Computed values

According to r²SCAN+rVV10, Cu₃Bi₄AgO₄S₄ [P4̄2m] has a formation energy per atom of -0.78 eV per atom.
According to Slack's formula on r²SCAN's elastic constants, In4Se3 [Pnnm] has a phonon thermal conductivity at T = 300 K (Slack model) of 0.9 W/m-K. Measurements on it find a thermal conductivity of 0.84 W/(m K) (polycrystal, 323 K, less the electrons' part, laser flash).
According to HSE06 hybrid DFT, alpha-Ga2O3 [R-3c] has a calculated smallest valence-to-conduction band separation at the same k-point of 4.89 eV, a volumetric mass density of 6.47 g/cm³ and a formation energy with respect to competing phases of 29 meV atom⁻¹. Experimentally, it has a smallest direct gap of 5.3 eV (α (corundum)) and a density of 6.4666 g/cm³ (α, corundum).
At the HSE06 hybrid DFT level, CoSbTe [Pca2₁] shows a calculated smallest valence-to-conduction band separation at the same k-point of 0.81 eV.